First-principles data

Calculations on Mn6NiZnSn (P3m1) with r²SCAN yield a cell volume per atom of 14.7 Å^3/atom.
Experimentally, MnO (P63mc) has a volume of 13.26 Å³/atom (diffraction). With r2SCAN+U, we obtain for wurtzite MnO (P63mc) a cell volume per atom of 13.3 Å^3/atom.
With r²SCAN, we obtain for CaMn₂Si₂ (I4/mmm, No. 139) a cell volume per atom of 17.6 Å^3/atom.
With r2SCAN+U, we obtain for Mn₄PCl₅ (I4₁/amd, No. 141) a cell volume per atom of 21.4 Å^3/atom.
When FeF3 (R-3c) is measured, the volume is 12.98 Å³/atom (diffraction). Calculations on FeF3 (Pm-3m) with r2SCAN+U yield a cell volume per atom of 14.3 Å^3/atom.
Calculations on NaMn2GaO4 (Pmn21) with r²SCAN yield a cell volume per atom of 13.1 Å^3/atom.
Measurements on AgFeO2 (R-3m) find a volume of 12.39 Å³/atom (diffraction). Calculations on AgFeO2 (I-42d) with r2SCAN+U yield a cell volume per atom of 13.9 Å^3/atom.
Calculations on Cr₃O₂ (Cccm, No. 66) with r²SCAN yield a cell volume per atom of 12.8 Å^3/atom.
In the lab, KFeS2 (C2/c) shows a volume of 24.80 Å³/atom (diffraction). With r²SCAN, we obtain for KFeS2 (I-4m2) a cell volume per atom of 22.5 Å^3/atom.
In experiments on MnTa2O6 (Pbcn), the volume is 11.71 Å³/atom (diffraction). With r²SCAN, we obtain for manganotapiolite (MnTa₂O₆) a cell volume per atom of 11.8 Å^3/atom.
Calculations on HfTiOs₂P₂ (P-62m, No. 189) with r²SCAN yield a cell volume per atom of 14.4 Å^3/atom.
Calculations on Fe₃CrO₆ (R32, No. 155) with r2SCAN+U yield a cell volume per atom of 10.1 Å^3/atom.
Calculations on CdI2-type CoBr₂ with r²SCAN yield a cell volume per atom of 25.7 Å^3/atom.
Calculations on BaZn(CO₃)₂ (R-3c, No. 167) with r²SCAN yield a cell volume per atom of 12.4 Å^3/atom.
With r²SCAN, we obtain for SrTc₂O₆ (P4₂/mnm, No. 136) a cell volume per atom of 12.5 Å^3/atom.
With r²SCAN, we obtain for L21 Pd₂MnAl a cell volume per atom of 14.5 Å^3/atom.
Experimentally, SrFe2As2 (I4/mmm) has a volume of 19.04 Å³/atom (diffraction). Calculations on SrFe2As2 (P2/c) with r²SCAN yield a cell volume per atom of 21.1 Å^3/atom.
With r2SCAN+U, we obtain for Mn₄AsCl₅ (I4₁/amd, No. 141) a cell volume per atom of 22.2 Å^3/atom.
As measured, LaMn2Si2 (I4/mmm) has a volume of 18.03 Å³/atom (diffraction). With r²SCAN, we obtain for LaMn2Si2 (I4/mmm) a cell volume per atom of 18.5 Å^3/atom.
Calculations on Cr₃WO₆ (R-3, No. 148) with r2SCAN+U yield a cell volume per atom of 10.5 Å^3/atom.
With r2SCAN+U, we obtain for MnMo₂Cl₆ (P4₂/mmc, No. 131) a cell volume per atom of 25.1 Å^3/atom.
In the lab, BaFe2O4 (Cmc21) shows a volume of 15.47 Å³/atom (diffraction). Calculations on BaFe₂O₄ (P6₃22, No. 182) with r²SCAN yield a cell volume per atom of 16.1 Å^3/atom.
Calculations on Mn₃SiH (P4mm, No. 99) with r²SCAN yield a cell volume per atom of 10.1 Å^3/atom.
Measurements on BaAl(BO3)F2 (P63/m) find a volume of 12.12 Å³/atom (diffraction). With r²SCAN, we obtain for BaAl(BO₃)F₂ (P-62c, No. 190) a cell volume per atom of 12.1 Å^3/atom.